First-principles data

Mg2Zn2S3Te (P3m1) by HSE06 => computed energy band gap 1.13 eV
Zr3S2Se4 (P-3m1) by HSE06 => computed energy band gap 0.96 eV
InAl2P3 (P3m1), -0.5% isotropic strain within the (0001) plane by HSE06 => computed energy band gap 1.91 eV
antiperovskite La3InO (Pm-3m) by mBEEF => computed energy band gap 0.00 eV [experiment: band gap 0 eV (perovskite, a metal, no gap)]
TiGa2Al (I4/mmm) by HSE06 => computed energy band gap 0.00 eV
TiNb2TaC3 (R3m) by optB86b-vdW => computed energy band gap 0.00 eV
TaPt2 (Immm) by HSE06 => computed energy band gap 0.00 eV
TiZn3 (P4/mmm) by HSEsol+SOC => computed energy band gap 0.00 eV
Si3CO8 (P1) by HSE06 => computed energy band gap 7.91 eV
Ca3SeSi2C (Cmmm) by r2SCAN => computed energy band gap 0.00 eV
Sr2IrCuC (P4/mmm) by r2SCAN => computed energy band gap 0.00 eV
Y2S (P63mc) by HSE06 => computed energy band gap 0.00 eV
Ti4AlGe (I422) by PBEsol => computed energy band gap 0.00 eV
AgAlO2 (Pna21) by evGW0@PBEsol => computed energy band gap 2.41 eV [experiment: band gap 2.83 eV]
NaAgCdPbO4 (I-4) by BEEF-vdW => computed energy band gap 0.00 eV
Cu2Ga3 (P-3m1), +2.25% uniaxial strain along [0001] by PBEsol => computed energy band gap 0.00 eV
TaWB (Cmcm) by WC => computed energy band gap 0.00 eV
CaO2 (Immm), -2.25% biaxial strain in the (100) plane by DSH => computed energy band gap 6.38 eV
Ca2Fe2OS2F2 (I4/mmm) by r2SCAN (remark: doubtful: the run may have ended in a false, metastable or unconverged electronic or spin state) => computed energy band gap 0.00 eV
MnNi3Ga2 (P-3m1), +1.5% equibiaxial strain in (0001), other strain components zero by LDA => computed energy band gap 0.00 eV
In3AlP3Sb (Cm), in the Ga3AlP3Sb lattice by HSE06 => computed energy band gap 0.90 eV
VTa2N3 (R32) by PBEsol+DMFT => computed energy band gap 0.00 eV
Si3Se4 (Pbam), +1.6% strain along the [010] axis, no transverse cell relaxation by r2SCAN => computed energy band gap 0.00 eV
In5AlAs3Bi3 (P3m1), in the In5AlAs3Sb3 lattice by HSEsol => computed energy band gap 0.00 eV